GGA-PBE run on HfSi2O6 (C222) finished: volume = 17.3 Å³/atom
GGA-PBE run on bcc titanium finished: volume = 17.2 Å³/atom [experiment: volume = 17.68 Å³/atom (298 K, diffraction)]
PET-OMat-S (machine-learned potential) run on Pb4SnS3Se2 (I4mm), uniaxial strain ε = +0.5% along [100] finished: volume = 28.0 Å³/atom
GGA-PBEsol run on blue gold (AuIn2) finished: volume = 23.2 Å³/atom [experiment: volume = 22.91 Å³/atom (diffraction)]
GGA-PBEsol run on TiNb3Li4 (Im-3m), -3% biaxial strain parallel to (111) finished: volume = 14.3 Å³/atom
r²SCAN run on rock-salt indium mononitride (Fm-3m) finished: volume = 12.7 Å³/atom [experiment: InN (P63mc): volume = 15.39 Å³/atom (diffraction)]
GGA-PBEsol run on ZnCdGaAl3O8 (R3m) finished: volume = 10.2 Å³/atom
PET-MAD-S 1.6 (machine-learned potential) run on AuInO2 (R-3m), -3% uniaxial strain along [11-20] finished: volume = 14.6 Å³/atom
GGA-PBE run on MnFe2Au (Pmm2) (remark: not the ground state) finished: volume = 13.9 Å³/atom
rVV10 run on GeBiSb3Te7 (P3m1) finished: volume = 33.5 Å³/atom
PET-OMat-S (machine-learned potential) run on RuAg (P-6m2) finished: volume = 15.6 Å³/atom
MEAM (force field) run on palladium (Pd) (Fm-3m), -1% biaxial strain parallel to (001) finished: volume = 14.6 Å³/atom [experiment: unstrained Pd (Fm-3m): volume = 14.75 Å³/atom (diffraction)]
MACE-MPA-0 (machine-learned potential) run on Hf4CoIr3Sb4 (P-43m), uniaxial strain ε = +1.5% along [111] finished: volume = 20.6 Å³/atom
MACE-MPA-0 (machine-learned potential) run on CsCdAs3O6 (R3) finished: volume = 21.7 Å³/atom
PBEsol+D3 run on Mg3PbF8 (Pm-3m) finished: volume = 11.9 Å³/atom
DFT-LDA run on epsilon-GaTe (P-6m2) finished: volume = 28.6 Å³/atom [experiment: GaTe (C2/m): volume = 29.94 Å³/atom (diffraction)]